{"compound": "Na2SO3", "space_group": "P-3", "experimental value": "a = 5.459, c = 6.179 Å (single crystal, X-ray diffraction)", "method": "LAK", "unit-cell edge length a [Å]": 5.416, "lattice constant c [Å]": 6.001}
{"compound": "orthorhombic Cs₂Ba₃(P₂O₇)₂", "space_group": "P2₁2₁2₁", "experimental value": "a = 9.017, b = 9.606, c = 18.689 Å (296 K, diffraction, on the paper's own axes)", "method": "PBE+D3", "unit-cell edge length a [Å]": 9.011, "unit cell dimension b [Å]": 9.670, "lattice constant c [Å]": 18.809}
{"compound": "tetragonal ZrSiO₄", "space_group": "I4₁/amd", "experimental value": "band gap = 6.5 eV (body-centred tetragonal, approximate)", "method": "revPBE+D3", "calculated bandgap [eV]": 4.72}
{"compound": "rhombohedral perovskite CsGeI₃", "experimental value": "band gap = 1.6 eV", "method": "r²SCAN, corrected for spin-orbit coupling", "calculated bandgap [eV]": 1.05}
{"compound": "cubic Sb₂O₃", "experimental value": "formation enthalpy = -344.3 kcal/mol for Sb4O6 (senarmontite, 298 K)", "method": "HSE06, corrected for spin-orbit coupling", "formation energy per atom [eV/atom]": -1.26}
{"compound": "TbB4", "space_group": "P4/mbm", "method": "B3LYP", "second-order elastic constant C33 [GPa]": 437, "second-order elastic constant C44 [GPa]": 106, "second-order elastic constant C66 [GPa]": 136}
{"compound": "rock-salt AgF", "space_group": "Fm-3m", "experimental value": "zone-centre LO phonon = 9.6 THz (NaCl structure)", "method": "OFR2", "remark": "the same as its TO mode, since it is a metal in this method", "ωLO(Γ) [1/cm]": 193}
{"compound": "chalcopyrite CdSnP₂", "method": "RPBE", "cell volume per atom [A^3/atom]": 27.0}
{"compound": "CsCl-type CsAu", "space_group": "Pm-3m", "method": "revTPSS", "formation energy per atom [eV/atom]": -0.07}
{"compound": "Bi4Si3O12", "space_group": "I-43d", "experimental value": "optical gap = 4.35 eV (single crystal, transmission cut-off wavelength)", "method": "r²SCANh", "calculated smallest valence-to-conduction band separation at the same k-point [eV]": 5.41}
{"compound": "MAX-phase Ti₂GeC", "experimental value": "a = 3.078 Å (powder)", "method": "BLYP", "unit-cell edge length a [Å]": 3.143, "lattice constant c [Å]": 13.095}
{"compound": "NaSmP2S6", "space_group": "P21/c", "method": "GGA-PBE", "formation energy per atom [eV/atom]": -0.93}
{"compound": "orthorhombic CsSc(SeO₃)₂", "space_group": "Pnma", "experimental value": "optical gap = 5.2 eV (298 K, UV-vis diffuse reflectance)", "method": "GGA-PBE", "calculated bandgap [eV]": 4.22}
{"compound": "wolframite InNbO₄", "method": "vdW-DF3-opt2", "second-order elastic constant C33 [GPa]": 272, "second-order elastic constant C44 [GPa]": 66.9, "second-order elastic constant C66 [GPa]": 58.4}
{"compound": "antifluorite Be₂C", "experimental value": "volume = 6.77 Å³/atom (diffraction)", "method": "vdW-DF2", "cell volume per atom [A^3/atom]": 6.8}
{"compound": "paramelaconite (Cu₄O₃)", "method": "r²SCAN", "cohesive energy (Ec) [eV/atom]": 4.09}